{"formula": "Al2ScInN4", "sg": "R3m, no. 160", "xc": "GGA-PBEsol", "effective mass of electrons [m_0]": 0.56}
{"formula": "LuFeAl2O6", "sg": "P4/mmm, no. 123", "case": "pressurized to 2.5 GPa", "xc": "SCAN", "calculated bandgap energy [eV]": 0.00}
{"formula": "palladium", "sg": "I4/mmm, no. 139", "xc": "GGA-PBEsol", "cell volume per atom [Å³/atom]": 14.7, "measured": "Pd (Fm-3m): volume = 14.75 Å³/atom (diffraction)"}
{"formula": "In3GaTe4", "sg": "P3m1", "case": "-2% biaxial strain in the (0001) plane", "xc": "r2SCAN+D3(BJ)", "effective mass of electrons [m_0]": 0.37}
{"formula": "AlB3N2P2", "sg": "P3m1, no. 156", "case": "pressurized to 1 GPa", "xc": "RPBE", "DOS within ~0.2 eV of E_F [states/eV per atom]": 0.160}
{"formula": "InGa2AlO6", "sg": "Cm, no. 8", "case": "+1.5% (100) biaxial strain", "xc": "PBE0@PBE", "calculated E_g^dir [eV]": 4.457}
{"formula": "Sr4Ni7Sn9", "sg": "P-4m2", "xc": "GGA-PBE", "largest local spin magnetic moment μ_spin [μ_B]": 0.000}
{"formula": "Ru2B3", "sg": "P63/mmc, no. 194", "xc": "GGA-PBEsol", "remark": "without LO-TO splitting", "highest optical phonon frequency at Γ [1/cm]": 728}
{"formula": "GaAlSb2", "sg": "R3m", "case": "-2.25% uniaxial strain along [0001]", "xc": "DFT-LDA", "remark": "without LO-TO splitting", "highest optical phonon frequency at Γ [1/cm]": 334}
{"formula": "HfZrCuAl", "sg": "F-43m, no. 216", "xc": "GGA-PBEsol", "cell volume per atom [Å³/atom]": 17.7}
{"formula": "tetragonal perovskite SRO", "sg": "I4/mcm, no. 140", "case": "-1.6% (001) biaxial strain", "xc": "MACE-MPA-0 (machine-learned potential)", "ΔE vs. the undeformed cell [meV/atom]": 3.561, "mean in-plane normal stress in the tension-positive convention [GPa]": -2.907}
{"formula": "tetragonal bismuth chloride oxide", "sg": "P4/nmm, no. 129", "case": "+2% [001] uniaxial strain", "xc": "PBE+D3(BJ)", "average lateral strain [%]": -0.329}
{"formula": "Mg4Zn3O7", "sg": "R-3m", "case": "-1.2% biaxial strain in the (0001) plane", "xc": "GGA-PBE", "cell volume per atom [Å³/atom]": 9.7}
{"formula": "PbGeAs2", "sg": "R3m, no. 160", "xc": "GGA-PBE", "remark": "doubtful: it includes the strain energy of another functional's geometry", "E_form [eV per atom]": 0.09}
{"formula": "TaSi4C5", "sg": "P3m1, no. 156", "case": "+1.5% (0001) biaxial strain", "xc": "r2SCAN+rVV10", "calculated bandgap energy [eV]": 0.00}
{"formula": "R-niobium(V) oxide", "sg": "C2/m, no. 12", "xc": "HSE06@PBE", "calculated bandgap energy [eV]": 4.08, "measured": "Nb2O5 (U3O8 type): band gap = 3.3 eV"}
{"formula": "Ba3HfNb2O9", "sg": "P4/mmm, no. 123", "xc": "MACE-MPA-0 (machine-learned potential)", "bulk elastic modulus [GPa]": 156}
{"formula": "Zr3C", "sg": "R-3c", "case": "on the lattice of Zr3O", "xc": "GGA-PBEsol", "average distance from each atom to its closest neighbor [Å]": 2.252, "mean bond length between the C site and its 6 nearest neighbours [Å]": 2.252}
{"formula": "Fe2CoNi", "sg": "P4/mmm, no. 123", "case": "+1% (001) biaxial strain", "xc": "MACE-MPA-0 (machine-learned potential)", "ΔE vs. the undeformed cell [meV/atom]": 1.074, "mean in-plane normal stress in the tension-positive convention [GPa]": 1.533}
{"formula": "InGa2Al3As6", "sg": "Pm, no. 6", "xc": "MACE-MPA-0 (machine-learned potential)", "cell volume per atom [Å³/atom]": 24.4}
{"formula": "LiPt4Au2Cd", "sg": "Pmmm", "case": "-1.2% biaxial strain in the (001) plane", "xc": "r2SCAN meta-GGA", "DOS within ~0.2 eV of E_F [states/eV per atom]": 0.421}
{"formula": "α-silicon nitride", "sg": "P31c, no. 159", "case": "+1.6% (0001) biaxial strain", "xc": "DFT-LDA", "lattice constant a [Å]": 7.862, "cell length c [Å]": 5.558, "crystal density [g/cc]": 3.132, "average distance from each atom to its closest neighbor [Å]": 1.734, "d_min(Si–first shell) [Å]": 1.726, "longest center-to-vertex distance in the Si coordination polyhedron [Å]": 1.754, "measured": "unstrained Si3N4 (hexagonal, P31c): a = 7.748, c = 5.618 Å (298 K, hexagonal form with the longer c axis); unstrained Si3N4 (α, P31c): density = 3.2 g/cm³ (ceramic, hot pressed)"}
{"formula": "InSbS3", "case": "sheet", "xc": "GGA-PBEsol", "wavenumber of the lowest-lying optical phonon at the Brillouin zone centre (negative if imaginary) [1/cm]": 43.60}
{"formula": "Ni4GaAl7", "sg": "R3m, no. 160", "xc": "GGA-PBEsol", "DOS within ~0.4 eV of E_F [states/eV per atom]": 0.425}